Simulation summary

r2SCAN+U predicts that hexagonal InMnO₃ in #194 (remark: without LO-TO splitting) has an ω_max(Γ) of 721 1/cm. When InMnO3 (hexagonal ferroelectric P6_3cm, P63cm) is measured, the highest zone-centre phonon is 680 cm⁻¹ (10 K, polarised Raman spectroscopy).

r²SCAN predicts that tetragonal Cu₂InY₂ in #127 (remark: without LO-TO splitting) has an ω_max(Γ) of 196 1/cm.

r²SCAN predicts that SrZn2O3 in Immm (remark: without LO-TO splitting) has an ω_max(Γ) of 585 1/cm.

r²SCAN predicts that Heusler GeMnRu₂ (remark: without LO-TO splitting) has an ω_max(Γ) of 268 1/cm.

r2SCAN+rVV10 gives CdZnTe2 in I-42d (remark: without LO-TO splitting) an ω_max(Γ) of 181 1/cm.

r²SCAN predicts that YAsSe in Pnma (remark: without LO-TO splitting) has an ω_max(Γ) of 204 1/cm.

r²SCAN predicts that monoclinic Ag₂S₃Si in #15 (remark: without LO-TO splitting) has an ω_max(Γ) of 543 1/cm.

r²SCAN gives monoclinic CaMg₅S₆ in #12 (remark: without LO-TO splitting) an ω_max(Γ) of 350 1/cm.

r2SCAN+U predicts that tetragonal MnMoO₆Sn in #102 (remark: has imaginary modes; without LO-TO splitting) has an ω_max(Γ) of 800 1/cm.

r²SCAN gives Rb2Li2SiO4 in P-1 (remark: without LO-TO splitting) an ω_max(Γ) of 972 1/cm.

r²SCAN predicts that Ga2Al4O8(O2) in Pnnm (remark: has imaginary modes; without LO-TO splitting) has an ω_max(Γ) of 961 1/cm.

r2SCAN+rVV10 predicts that monoclinic Cl₂CsLi in #15 (remark: without LO-TO splitting) has an ω_max(Γ) of 430 1/cm.

r²SCAN predicts that monoclinic B₃NdO₆ in #15 (remark: without LO-TO splitting) has an ω_max(Γ) of 1440 1/cm.

GGA-PBEsol gives gadolinium aluminum garnet (Al₅Gd₃O₁₂) (remark: without LO-TO splitting) an ω_max(Γ) of 831 1/cm.

r²SCAN predicts that monoclinic Cu₂O₄Y in #15 (remark: without LO-TO splitting) has an ω_max(Γ) of 651 1/cm.

r²SCAN predicts that orthorhombic O₁₁P₂W₂ in #62 (remark: without LO-TO splitting) has an ω_max(Γ) of 1254 1/cm.

r2SCAN+rVV10 gives rhombohedral GeI₂La₂ in #166 (remark: without LO-TO splitting) an ω_max(Γ) of 181 1/cm.

r²SCAN gives orthorhombic Hg₂S₃Zn in #36 (remark: without LO-TO splitting) an ω_max(Γ) of 312 1/cm.

r²SCAN predicts that ScIr3B2 in P6/mmm (remark: has imaginary modes; without LO-TO splitting) has an ω_max(Γ) of 690 1/cm.

r2SCAN+U gives CuMnO2 in C2/m (remark: without LO-TO splitting) an ω_max(Γ) of 681 1/cm. In experiments on it, the highest zone-centre phonon is 679 cm⁻¹ (powder, Raman scattering at room temperature).

r2SCAN+rVV10 predicts that rhombohedral SSb₂Se₂ in #166 (remark: without LO-TO splitting) has an ω_max(Γ) of 225 1/cm.

r2SCAN+U predicts that monoclinic MnSeO₄·H₂O in #15 (remark: without LO-TO splitting) has an ω_max(Γ) of 3323 1/cm.

r²SCAN predicts that 2H-LiNbS₂ (remark: without LO-TO splitting) has an ω_max(Γ) of 460 1/cm.

r²SCAN gives monoclinic IO₄PPb₂ in #14 (remark: without LO-TO splitting) an ω_max(Γ) of 1085 1/cm.

r²SCAN predicts that BaCa4Co2N4 in P4/ncc (remark: without LO-TO splitting) has an ω_max(Γ) of 741 1/cm.

r2SCAN+rVV10 gives triclinic Ba₂S₆Se in #2 (remark: without LO-TO splitting) an ω_max(Γ) of 477 1/cm.

r2SCAN+rVV10 predicts that orthorhombic MoO₆TeZn in #18 (remark: without LO-TO splitting) has an ω_max(Γ) of 975 1/cm.

r²SCAN predicts that trigonal IrO₆SbSr in #163 (remark: has imaginary modes; without LO-TO splitting) has an ω_max(Γ) of 688 1/cm.

r²SCAN gives Cd2OSe in Pnma (remark: without LO-TO splitting) an ω_max(Γ) of 489 1/cm.

r2SCAN+rVV10 predicts that tetragonal Al₂BiTe₄ in #126 (remark: without LO-TO splitting) has an ω_max(Γ) of 371 1/cm.

r²SCAN gives monoclinic Mg₂N₃Ta in #15 (remark: without LO-TO splitting) an ω_max(Γ) of 813 1/cm.

r²SCAN gives hexagonal BaNb₄O₁₁ in #182 (remark: without LO-TO splitting) an ω_max(Γ) of 870 1/cm.